Crystal, Symmetry, System, Theory, Remark, Vacuum work function [eV], measured
Ca4AsSbO, I4mm, "(100) surface, 11.4 Å film", HSE, "doubtful: the step to a band edge, which was taken from another method's bands, may not hold here", 3.24, -
Bi1 Br2 Cr1 S2, #25, "2D sheet, 2 layers thick", LDA, doubtful, 6.16, -
Mo1 N1, #194, "(10-10) surface plane, d_slab = 9.8 Å", GGA-PBEsol, -, 4.86, Mo1 N1 (phase not stated): work function 5.33 eV (capacitor top electrode material)
Cu2 Ni1, -, "film with its surfaces parallel to the (111) planes, thickness ≈ 13 Å", GGA-PBE, -, 5.00, -
C49 TiSi2, -, "(100) surface plane, d_slab = 3.5 Å", LDA, -, 4.58, TiSi2 (Fddd): work function 4.53 eV (photoemission in ultrahigh vacuum)
Mo2 S2 Se1 Te1, -, "substitutional Fe impurity at the Mo site (next to 3 S, 2 Se and 1 Te) in a sheet, doped with 25% iron", GGA-PBE, doubtful, 4.31, -
MnZnTe2, P-3m1, "(10-10) surface, 3.6 Å film", LDA, -, 4.83, -
Bi1 S1 Sc1 Te2, #160, "2D sheet, 2 layers thick", PBE+D3(BJ), doubtful, 5.68, -